[r2SCAN+rVV10] LiBaP (space group P63/mmc): low-frequency dielectric constant = 23.4
[r2SCAN] AgSnCl₃ (space group R3c): high-frequency relative permittivity = 4.13
[r2SCAN] RbRh2TaO6 (space group R-3): magnetization M = 0.00 μ_B/atom
[PBE] CrB-type zirconium monosilicide: average volume per atom = 17.7 Å^3/atom; vs lab value: volume = 17.49 Å³/atom (diffraction)